Simulation summary

PET-OMat-S (machine-learned potential) gives Sc2Hf2BiSb (I4mm) a mean atomic volume of 23.5 Å^3/atom.

PET-OMAD-S (machine-learned potential) gives tetragonal intermetallic MgSnBi2 (I-42d, tetragonal) a single-crystal elastic constant C44 of 16.26 GPa, a ν_VRH of 0.336, a polycrystalline longitudinal sound velocity of 2.844 km s⁻¹, an aggregate shear-wave velocity V_S of 1.415 km s⁻¹ and a θ_D^el of 141.4 K.

vdW-DF-cx predicts that NaLi2P (Fm-3m) (remark: without LO-TO splitting) has an ω_max(Γ) of 363 1/cm.

r²SCAN predicts that tetragonal tungsten trioxide (P4/ncc, tetragonal) ((001)-plane biaxial strain: +2%, cell clamped out of plane) (remark: doubtful) has a shortest O–neighbor distance in the first coordination shell of 1.740 angstrom.

r²SCAN gives zinc-blende SiGe (+1.5% isotropic strain within the (111) plane) a mean atomic volume of 21.8 Å^3/atom.

Measurements on Zn0.75Mg0.25S (alloy, P63mc) find a band gap of 3.95 eV (film, 300 K, optical transmission). LDA predicts that MgZn3S4 (P-43m) (-4.5% biaxial strain in the (001) plane, other dimensions held) has a calculated direct gap E_g,dir of 2.697 eV.

LDA predicts that rhombohedral Rb2LuGaCl6 (rubidium lutetium gallium chloride) (R-3, rhombohedral) has an average electron effective mass of 0.76 mₑ.

r2SCAN+rVV10 predicts that hexagonal nickel nitride has a mean density of states in a window of roughly ±0.2 eV centred on E_F of 0.558 states/eV per atom.

evGW0@r2SCAN predicts that orthorhombic calcium metasilicate (CaSiO3) (Imma, orthorhombic) has a calculated E_gap of 6.95 eV.

PBEsol gives RbLa2TlSe4 (P-6m2) a B_0 of 37 GPa.

r²SCAN gives ScTiRe4 (F-43m) a ρ_calc of 13.94 g/cm3, an average nearest-neighbour interatomic distance of 2.751 angstrom, an a of 7.364 angstrom and a mean distance between the rhenium site and the 6 closest atoms of 2.603 angstrom.

HSE12s gives orthorhombic intermetallic Ta5Nb (Cmmm, orthorhombic) a softest optical mode frequency at q = 0 (negative if unstable) of 73.95 1/cm.

MS0 predicts that rhombohedral YGaO3 (yttrium gallium oxide) (R-3c, rhombohedral) has an average electron effective mass of 0.51 mₑ.

PBEsol predicts that In5P4Sb (I-4m2) (-3% biaxial strain in the (001) plane, other dimensions held) (remark: without LO-TO splitting) has an ω_max(Γ) of 341 1/cm.

PBEsol gives orthorhombic NbV4Ge (niobium vanadium germanide) (Cmmm, orthorhombic) a polycrystalline longitudinal sound velocity of 5.878 km s⁻¹, an aggregate shear-wave velocity V_S of 2.507 km s⁻¹ and a θ_D^el of 350.2 K.

SevenNet-l3i5 (machine-learned potential) gives hexagonal RbCuSe (rubidium copper selenide) (P-6m2, hexagonal) a single-crystal elastic constant C44 of 10.78 GPa, a ν_VRH of 0.279, a polycrystalline longitudinal sound velocity of 3.549 km s⁻¹, an aggregate shear-wave velocity V_S of 1.964 km s⁻¹ and a θ_D^el of 216.8 K.

As measured, unstrained NiTi (P21/m) has a volume of 13.69 Å³/atom (diffraction). LDA predicts that NiTi (P21/m) (+2% uniaxial strain along [100]) has a mean atomic volume of 12.9 Å^3/atom.

r²SCAN gives tetragonal intermetallic Cu4Zn2Al (I4/mmm, tetragonal) a mean atomic volume of 13.6 Å^3/atom.

r2SCAN+D3(BJ) predicts that monoclinic AuAsS2 (Pm, monoclinic) has a mean atomic volume of 23.4 Å^3/atom.

Experiment gives AgInO2 (R-3m) an optical gap of 2.1 eV (from a Tauc plot, at an unstated temperature, by diffuse reflectance, on a powder). evGW0@PBEsol predicts that 2H delafossite silver indium oxide has a calculated E_gap of 1.67 eV.

r2SCAN+SOC gives Ti2AlC (R-3m) an E_form of -0.78 eV/atom.

r²SCAN predicts that NbTaMo4 (P3m1) has a ρ_calc of 11.16 g/cm3, an average nearest-neighbour interatomic distance of 2.737 angstrom, an a of 4.528 angstrom, a lattice parameter c of 5.513 angstrom and a mean distance between the tantalum site and the 8 closest atoms of 2.773 angstrom.

HSE06 predicts that cubic intermetallic RuNi7 (Fm-3m, cubic) has a mean atomic volume of 11.5 Å^3/atom.

MACE-MPA-0 (machine-learned potential) predicts that tetragonal intermetallic TiTa2Cr (P4/mmm, tetragonal) has an E_form of 0.03 eV/atom.